Calculated properties

Ca1 La2 Sc1 in P-3m1 by PET-OMAD-S (machine-learned potential) -> c44 5.95 GPa, ν_VRH 0.424
ordered HfS1.75Se0.25 in P3m1 by SevenNet-l3i5+D3(BJ) (machine-learned potential) -> c44 12.27 GPa, ν_VRH 0.250
Cr1 N2 Nb1 in P3m1 by PET-OMat-S (machine-learned potential) -> c44 31.86 GPa, ν_VRH 0.408, polycrystalline longitudinal sound velocity 6.446 km s⁻¹, shear sound speed (polycrystalline) 2.541 km s⁻¹, Debye temperature (elastic) 374.1 K
Al1 Ga4 In1 N6 in P3m1 by SevenNet-l3i5 (machine-learned potential) -> c44 70.90 GPa, ν_VRH 0.281, empirically predicted hardness HV 12.65 GPa, polycrystalline longitudinal sound velocity 6.932 km s⁻¹, shear sound speed (polycrystalline) 3.829 km s⁻¹, Debye temperature (elastic) 551.4 K
Au in Fm-3m by revPBE -> c44 37.78 GPa, ν_VRH 0.413, polycrystalline longitudinal sound velocity 2.993 km s⁻¹, shear sound speed (polycrystalline) 1.151 km s⁻¹, Debye temperature (elastic) 146.6 K [expt.: C44 = 42 GPa (fcc, 298 K), Poisson's ratio = 0.43, longitudinal speed of sound = 3.24 km/s (polycrystal, 295 K), transverse speed of sound = 1.2 km/s (polycrystal, 295 K), Debye temperature = 165 K (fcc)]
S1 Se2 Te3 Zn6 in P3m1 by Stillinger-Weber (force field) -> c44 27.58 GPa, ν_VRH 0.322, polycrystalline longitudinal sound velocity 4.913 km s⁻¹, shear sound speed (polycrystalline) 2.518 km s⁻¹, Debye temperature (elastic) 286.6 K
Bi2VPO8 in I-4 by PET-OMAD-S (machine-learned potential) -> c44 40.82 GPa, ν_VRH 0.357, polycrystalline longitudinal sound velocity 5.213 km s⁻¹, shear sound speed (polycrystalline) 2.457 km s⁻¹, Debye temperature (elastic) 358.0 K
Al1 Mo1 W1 in I4mm by PET-OMat-S (machine-learned potential) -> c44 83.62 GPa, ν_VRH 0.315, polycrystalline longitudinal sound velocity 5.245 km s⁻¹, shear sound speed (polycrystalline) 2.727 km s⁻¹, Debye temperature (elastic) 362.8 K
ordered Hf0.6Zr0.4N in R-3m by SevenNet-0 (machine-learned potential) -> c44 121.1 GPa, ν_VRH 0.343, polycrystalline longitudinal sound velocity 6.029 km s⁻¹, shear sound speed (polycrystalline) 2.949 km s⁻¹, Debye temperature (elastic) 431.5 K
ordered Sc0.8Al0.2N in R-3m by SevenNet-0+D3(BJ) (machine-learned potential) -> c44 121.8 GPa, ν_VRH 0.290, polycrystalline longitudinal sound velocity 9.510 km s⁻¹, shear sound speed (polycrystalline) 5.176 km s⁻¹, Debye temperature (elastic) 784.1 K
CdZnSSe in P3m1 by PET-OMat-S (machine-learned potential) -> c44 18.86 GPa, ν_VRH 0.325, polycrystalline longitudinal sound velocity 4.072 km s⁻¹, shear sound speed (polycrystalline) 2.075 km s⁻¹, Debye temperature (elastic) 237.2 K
F6 Hg2 Sn1 in P-31m by SevenNet-0 (machine-learned potential) -> c44 16.65 GPa, ν_VRH 0.303, polycrystalline longitudinal sound velocity 2.213 km s⁻¹, shear sound speed (polycrystalline) 1.176 km s⁻¹, Debye temperature (elastic) 150.4 K
boron phosphide (BP) in P6_3/mmc by optB88-vdW -> c44 8.43 GPa, ν_VRH 0.234 [expt.: BP (F-43m): Poisson's ratio = 0.19]
C8 Si7 Ta1 in R3m by PET-MAD-S 1.6 (machine-learned potential) -> c44 120.9 GPa
C1 Ge2 Si2 Ta1 in P3m1 by PET-MAD-S 1.6 (machine-learned potential) -> c44 34.31 GPa
Bi1 P1 Te2 in P3m1, using the BiAsTe2 cell parameters by PBE+D3(BJ) (remark: doubtful) -> c44 32.66 GPa, ν_VRH 0.213